Calculated properties

In experiments on CoSi (P213), the C11 is 345.3 GPa (single crystal, 300 K) and the C12 is 131.3 GPa (single crystal, 300 K).
Q: What does vdW-DF2 give for B20 CoSi (space group P213)?
A: The G (polycrystalline average) is 87.2 GPa, the polycrystalline Young's modulus E is 223 GPa, the orientation-averaged Poisson's ratio is 0.275, the C11 is 266 GPa, the C12 is 115 GPa and the C13 is 115 GPa.